Simulation summary

We ran PET-OMAD-S (machine-learned potential) on chalcopyrite magnesium silicon nitride and found that its volume is 11 Å³/atom. When Hg2SSe in P3m1 is calculated with PBE, the volume is 29 Å³/atom. We ran PET-MAD-S 1.6 (machine-learned potential) on ZrWN2O2 in Pc and found that its volume is 11 Å³/atom. We ran PET-OMat-S+D3(BJ) (machine-learned potential) on α-aluminum(III) oxide and found that its volume is 9 Å³/atom. Experimentally, it has a volume of 8.47 Å³/atom (diffraction).